- gallium(III) arsenide (GaAs), (101̄0)-cut slab, approximately 10 Å thick, with P on the outermost As sites: DFT-PBE electron affinity 4.0 eV
- ordered Hf₀.₅Ti₀.₅C(101̄0) (space group R3̄m, No. 166), 5.5 Å slab: DFT-r2SCAN work function 4.0 eV
- iron sulfarsenide (FeAsS) (space group P2₁/c, No. 14), (010)-oriented surface, 11.2 Å slab: DFT-PBE (remark: doubtful: it includes the strain energy of another functional's geometry) surface energy 1.2 J/m²
- anhydrous lithium hydroxide (LiOH), neutral missing H atom in a sheet, vs. pure elements, 24 atoms/cell: DFT-PBE formation energy 3.0 eV
- bismuth(III) telluride (Bi₂Te₃) (space group R3̄m, No. 166): PBE+D3(BJ) computed smallest direct gap 0.263 eV [expt.: smallest direct gap 0.18 eV]
- 2H-aluminium phosphide, Al-site Zn, substituted fraction x = 1/18: DFT-r2SCAN lattice constant a 3.860 Å, lattice constant c 6.344 Å, mean distance from the doped site to its 4 nearest neighbours 2.370 Å, change in volume per atom -0.141 %
- ordered Li₃Sb₀.₅As₀.₅(101̄0) (space group R3̄m, No. 166), 3.9 Å slab: DFT-PBEsol surface energy 0.7 J/m²
- TaWC (space group P3m1), (11-20) surface, 4.6 Å film: DFT-PBE work function 3.5 eV
- MgCaGe₄O₁₀ (space group P1, No. 1): MACE-MPA-0 (machine-learned potential) formation energy -2.1 eV per atom
- InAu₃ (space group Pmmn, No. 59): DFT-PBEsol lattice constant a 4.707 Å, lattice constant b 5.911 Å, lattice constant c 5.144 Å, density 16.38 g/cm³, mean distance to the nearest neighbour 2.905 Å, shortest distance between two atoms 2.902 Å [expt.: a = 4.746, b = 5.864, c = 5.168 Å (diffraction, on the paper's own axes)]
- VInLi₃NaO₆ (space group P1, No. 1): PET-OMAD-S+D3(BJ) (machine-learned potential) bulk modulus 62 GPa
- ordered Ge₀.₂₅Si₀.₇₅(100) (space group C2, No. 5), 10.1 Å slab, dangling bonds saturated with H: DFT-PBE ionization potential 4.2 eV
- CuCoHf₂Ge₂ (space group R3m, No. 160): DFT-HSE06 computed band gap 1.0 eV
- ZnSnS₂ (space group R3m, No. 160), free-standing 2D crystal, 4L: rev-vdW-DF2 (remark: doubtful: the gap is so narrow that the bands may be inverted) mean electron effective mass 0.55 electron masses
- MoSi₃C₄(112̄0) (space group P3m1, No. 156), 6.2 Å slab: r2SCAN+rVV10 ionization potential 5.1 eV
- ScNa₃Cl₆(010) (space group P2₁/c, No. 14), 3.6 Å slab: DFT-r2SCAN (remark: doubtful: it includes the strain energy of another functional's geometry) surface energy 0.4 J/m²
- ordered GaTe₀.₅Se₀.₅ (space group R3m, No. 160), free-standing 2D crystal, 2L: HSE06@PBE (remark: doubtful) electron affinity 4.2 eV
- ordered In₀.₂₅Ga₀.₅Al₀.₂₅As (space group Cm, No. 8): PET-OMAD-S (machine-learned potential) formation energy -0.3 eV per atom
- α′-InAg₃(111) (space group Pm3̄m, No. 221), 4.9 Å slab: DFT-PBE mean distance to the nearest neighbour 2.991 Å, distance between the film's outermost nuclei 2.848 Å, shortest distance between two atoms 2.987 Å
- SnWTe₂Se₂ (space group P1̄, No. 2): DFT-PBEsol (remark: doubtful: the cell and its end members may not have kept one structure) energy of mixing from WSnTe4 and WSnSe4 in the Imma structure 1.219 meV/atom
- Bi₂YO₄Cl (space group P4/mmm, No. 123), Bi-site Sn, substituted fraction x = 1/8: DFT-PBE net spin moment of the cell 0.999 μB
- TiBrCl (space group P4/nmm, No. 129), neutral antisite Ti on the Br sublattice, supercell of 24 atoms: RPBE (remark: doubtful) net spin moment of the cell 15 μB, largest spin moment on one atom 1.825 μB
- gallium monosulfide (GaS) (space group P6₃mc, No. 186), S-site P (site 1 of 4), substituted fraction x = 1/24: PBE+D3(BJ) lattice constant a 3.609 Å, lattice constant c 30.35 Å, mean distance from the doped site to its 3 nearest neighbours 2.304 Å, change in volume per atom -0.561 %
- ilmenite FeTiO₃ (space group R3̄, No. 148): DFT-PBEsol lattice constant a 5.019 Å, lattice constant c 13.86 Å [expt.: a = 5.093, c = 14.055 Å (ilmenite)]